DFT results

Within GGA-PBEsol, α-scandium is found to have a bulk modulus of 58 GPa. As measured, Sc (P63/mmc) has a bulk modulus of 56.6 GPa (CRC Handbook value).
Co2IrTa (#123) was studied in SevenNet-l3i5 (machine-learned potential), where its bulk modulus equals 239 GPa.
delafossite CuScO2 (R-3m) was studied in PET-OMat-S (machine-learned potential), where its bulk modulus equals 137 GPa.
Within GGA-PBEsol, w-boron nitride (#186) ((11-20)-plane biaxial strain: +1.6%) is found to have a bulk modulus of 345 GPa. In the lab, unstrained BN (wurtzite, P63mc) shows a bulk modulus of 400 GPa (300 K).
Within GGA-PBEsol, AlB2-type vanadium diboride is found to have a bulk modulus of 299 GPa. When it is measured, the bulk modulus is 262 GPa (high-pressure X-ray diffraction).
ScInN2 (P3m1) was studied in rev-vdW-DF2, where its bulk modulus equals 132 GPa.
HfTiCAs (#123) was studied in SevenNet-0 (machine-learned potential), where its bulk modulus equals 192 GPa.
Within r²SCAN, MoTiC (#119) is found to have a bulk modulus of 205 GPa.
Within GGA-PBEsol, ScInGaN3 (P3m1) (+0.75% biaxial strain in the (0001) plane) is found to have a bulk modulus of 194 GPa.
Within GGA-PBEsol, zinc-blende cadmium telluride (#216) ((001)-plane biaxial strain: +2.4%) is found to have a bulk modulus of 38 GPa. When unstrained CdTe (F-43m) is measured, the bulk modulus is 42.1 GPa.
Al2PSb (#115) ([001] axis strained uniaxially by -0.75%) was studied in GGA-PBEsol, where its bulk modulus equals 68 GPa.
cubic boron arsenide ((111)-plane biaxial strain: +0.8%) was studied in GGA-PBEsol, where its bulk modulus equals 132 GPa. Experiment gives unstrained BAs (cubic, F-43m) a bulk modulus of 142 GPa (single crystal).
NiRuGe2 (#123) was studied in GGA-PBEsol, where its bulk modulus equals 193 GPa.
Within PET-OMAD-S (machine-learned potential), AlCu2Li (#225) is found to have a bulk modulus of 91 GPa.
Within RPBE, CaF2-type Ga2Pt is found to have a bulk modulus of 99 GPa.
Bi2LaSr3 (#71) was studied in SevenNet-0 (machine-learned potential), where its bulk modulus equals 25 GPa.